formula; space group; system; theory; remark; top optical phonon [cm-1]; experiment
Sn5GeSi3C3; Cm; -; r²SCAN; without LO-TO splitting; 576; -
TiNbRu2; P4/mmm; -; HSE; without LO-TO splitting; 267; -
ordered Hg0.25Zn0.75S0.5Se0.5; Pm; +2% uniaxial strain along [100]; GGA-PBEsol; without LO-TO splitting; 314; -
GaBr2I; P-1; at 2 GPa; BEEF-vdW; without LO-TO splitting; 302; -
MgNi2Ga; P4/mmm; -; vdW-DF2; without LO-TO splitting; 280; -
S; Cmcm; at 8 GPa; vdW-DF3-opt1; without LO-TO splitting; 725; S (Fddd) at ambient pressure: highest zone-centre phonon 476.8 cm⁻¹ (vibrational spectroscopy below 20 K)
YNi3Cu2; P6/mmm; -0.75% biaxial strain in the (0001) plane; HSE; without LO-TO splitting; 301; -
InB3N4; P-43m; -; SevenNet-0 (machine-learned potential); without LO-TO splitting; 1073; -